First-principles data

[MS2] Al2Li2SeTe3 (space group C2) (remark: doubtful: it includes the strain energy of another functional's geometry): ΔE_f = -0.9 eV/atom
[PBEsol] PtPdCd2Ca (space group Cmcm): ΔE_f = -0.5 eV/atom
[HSE06] L12 Cu3Pd (remark: doubtful: it includes the strain energy of another functional's geometry): ΔE_f = -0.2 eV/atom
[SCAN+rVV10] HfTiS4 (space group Pmn21) (remark: doubtful: it includes the strain energy of another functional's geometry): ΔE_f = -1.5 eV/atom
[r2SCAN] Cu8Ru (space group I4/mmm): ΔE_f = 0.1 eV/atom
[AM05] Ag2Cs2SeTe (space group P-6m2): ΔE_f = -0.7 eV/atom
[SCAN+rVV10] AgCuLa2Zn2P4 (space group Cm) (remark: doubtful: it includes the strain energy of another functional's geometry): ΔE_f = -0.8 eV/atom
[SevenNet-l3i5+D3(BJ) (machine-learned potential)] La3H2FCl6 (space group Cm): ΔE_f = -2.3 eV/atom
[r2SCAN+SOC] PdCaBr5 (space group C2/c): ΔE_f = -1.3 eV/atom
[r2SCAN-L] GaZnCu (space group P-62m) (remark: doubtful: it includes the strain energy of another functional's geometry): ΔE_f = 0.0 eV/atom
[r2SCAN+SOC] AlV4TiC2 (space group P-6m2): ΔE_f = -0.5 eV/atom
[SOGGA] MoSi2-type Ni2Ta: ΔE_f = -0.3 eV/atom
[vdW-DF-C09] NbBa2LiO6 (space group Fm-3m) (remark: doubtful: it includes the strain energy of another functional's geometry): ΔE_f = -2.7 eV/atom
[SOGGA] Y2C (space group P63/mmc): ΔE_f = -0.3 eV/atom
[PBEsol] AlGa6N7 (space group R3m): ΔE_f = -0.7 eV/atom
[PET-OMat-S (machine-learned potential)] VCl3 (space group R-3c): ΔE_f = -1.4 eV/atom; vs expt.: VCl3 (R-3): formation enthalpy -580.8 kJ/mol (298 K, standard value quoted from the CRC Handbook)
[rMS-RPBEl] LuCsO2 (space group P63/mmc): ΔE_f = -2.4 eV/atom
[r2SCAN] TiMoHf2N2 (space group Amm2): ΔE_f = -1.2 eV/atom
[r2SCAN+rVV10] MoNb3CN2 (space group Immm): ΔE_f = -0.9 eV/atom
[BEEF-vdW] SnAlZr6 (space group P4/mmm): ΔE_f = -0.3 eV/atom
[RPA@r2SCAN] Zr2Sc (space group I4/mmm): ΔE_f = 0.1 eV/atom
[PBEsol] Ni2Mn2Ba2Sb3As (space group C2): ΔE_f = -0.5 eV/atom
[rev-vdW-DF2] Na2Ag2ThS4 (space group C2/m) (remark: doubtful: it includes the strain energy of another functional's geometry): ΔE_f = -1.2 eV/atom
[AM05] GaAl3Pt4Ge4 (space group P-43m): ΔE_f = -0.6 eV/atom